DFT results

## rutile-type iridium oxide
revTPSS results
lattice constant a: 4.496 Å
lattice constant c: 3.173 Å
lab value: a = 4.49, c = 3.14 Å (rutile)

## AlB2-type VB2 (P6/mmm)
r²SCAN results
lattice constant a: 2.985 Å
lattice constant c: 3.014 Å
lab value: a = 3, c = 3.05 Å (AlB2 type, approximate)

## potassium nonahydridorhenate (No. 189)
vdW-DF3-opt2 results
lattice constant a: 9.411 Å
lattice constant c: 5.459 Å
lab value: a = 9.599, c = 5.549 Å (diffraction)

## Na₃MoO₄Cl (No. 129)
r2SCAN+D4 results
lattice constant a: 7.429 Å
lattice constant c: 5.287 Å
lab value: a = 7.494, c = 5.341 Å (296 K, diffraction)

## iridium(III) sulfide (No. 60)
rev-vdW-DF2 results
lattice constant a: 8.502 Å
lattice constant b: 6.043 Å
lattice constant c: 6.176 Å

## Bi₃O₄Cl (No. 15)
HSE06+D3 results
lattice constant a: 19.017 Å
lattice constant b: 5.610 Å
lattice constant c: 5.647 Å
cell angle β: 105.89 degrees

## B2 ScAl (Pm-3m)
HSE results
lattice constant a: 3.367 Å
lab value: a = 3.45 Å (CsCl type, 298 K)

## lanthanum tetraboride (No. 127)
r2SCAN+D3 results
lattice constant a: 7.294 Å
lattice constant c: 4.173 Å
lab value: a = 7.323, c = 4.181 Å (tetragonal)